Calculated properties

| crystal | symmetry | case | method | remark | result | expt. |
|---|---|---|---|---|---|---|
| cubic YOH | F$\bar{4}$3m | - | PBEsol+U+SOC | - | computed smallest direct gap 3.985 eV | - |
| β1-K2ThF6 | - | - | hybrid DFT (HSE06) | - | computed smallest direct gap 9.115 eV | - |
| Ba2Ag2ZnO2Se2 | I4/mmm | - | r2SCAN+D3(BJ) | - | computed smallest direct gap 0.951 eV | - |
| CaAgAs | P6$_{3}$mc | - | DFT-PBEsol | doubtful: the gap is so narrow that the bands may be crossed or inverted | computed smallest direct gap 0.106 eV | - |
| SrNiO$_{3}$ | P6$_{3}$mc | -2.25% biaxial strain in (11$\bar{2}$0), no Poisson relaxation | hybrid DFT (HSE06) | - | computed smallest direct gap 3.171 eV; energy relative to the unstrained cell 9.695 meV/atom; mean in-plane stress, positive in tension -4.920 GPa | - |
| γ-InSe | - | +2.4% biaxial strain in (10$\bar{1}$0), no Poisson relaxation | HSE06+D3 | - | computed smallest direct gap 1.166 eV; energy relative to the unstrained cell 5.023 meV/atom; mean in-plane stress, positive in tension 1.028 GPa | unstrained InSe (rhombohedral, R3m): smallest direct gap = 1.35 eV |
| CsCuZnSe$_{2}$ | Cmme | - | evGW0@r2SCAN | - | computed smallest direct gap 3.135 eV | - |
| C$_{7}$H$_{8}$O$_{2}$Se | P$\bar{1}$ | - | DFT (LDA) | - | computed smallest direct gap 2.415 eV | - |
| ZnPb$_{4}$S$_{4}$Se | P1 | - | hybrid DFT (HSE06) | - | computed smallest direct gap 1.686 eV | - |
| Be2HgZn2Se5 | R3m | +0.75% uniaxial strain along [11-20] | DFT (r2SCAN) | - | computed smallest direct gap 1.040 eV | - |
| Ta$_{3}$NbO$_{10}$ | Cm | ε$_{biax}$ = -0.8% in the (001) plane | DFT-PBEsol | - | computed smallest direct gap 2.151 eV | - |
| InBr | Cmcm | ε$_{biax}$ = -4.5% in the (010) plane | DFT-PBEsol | - | computed smallest direct gap 0.886 eV | unstrained InBr (Cmcm): smallest direct gap = 2.33 eV (2 K, polarised reflection) |
| beta-acetonitrile (C2H3N) | Cmc21 | at 1 GPa | HSE06+D3 | - | computed smallest direct gap 8.231 eV; hole mass (harmonic mean over directions) 1.724 m_e | - |
| β-CoB$_{4}$O$_{7}$ | - | AFM, alternating (001) planes | hybrid DFT (HSE06) | - | computed smallest direct gap 5.108 eV; largest spin moment on one atom 2.743 μB | - |
| K$_{4}$AuH$_{3}$ | Fmmm | - | hybrid DFT (HSE06) | - | computed smallest direct gap 2.787 eV | - |
| PbCdSe2 | P3m1 | - | HSE06@PBE | - | computed smallest direct gap 2.198 eV | - |